At the LDA level, the point defect C_{N} (site 8 of 8) in GeSn2N4 (space group Pm) (site fraction 1/16) shows a theoretical largest energy gap near the Fermi level of 0.248 eV and a theoretical energy gap between occupied and unoccupied states of 0.248 eV.
At the RPBE level, the point defect Ga_{Ge} in hafnium germanate (space group Cmmm) (site fraction 1/4) shows a theoretical largest energy gap near the Fermi level of 2.423 eV and a theoretical energy gap between occupied and unoccupied states of 0.000 eV.
According to HSE06, the point defect Na_{Cu} in copper aluminum gallium oxide (Cu2AlGaO4) (space group P-3m1) (site fraction 1/8) has a theoretical largest energy gap near the Fermi level of 2.637 eV and a theoretical energy gap between occupied and unoccupied states of 2.637 eV. Experiment gives undoped CuAl0.5Ga0.5O2 (alloy, R-3m) a band gap of 2.84 eV (optical absorption).
At the HSE06@PBE level, the neutral point defect Se_{S} (next to 1 Cd and 3 Hg) in Hg2Cd4S3Se3 (space group P3m1) (calculated in a cell of 36 atoms) shows a theoretical largest energy gap near the Fermi level of 0.866 eV and a theoretical energy gap between occupied and unoccupied states of 0.866 eV.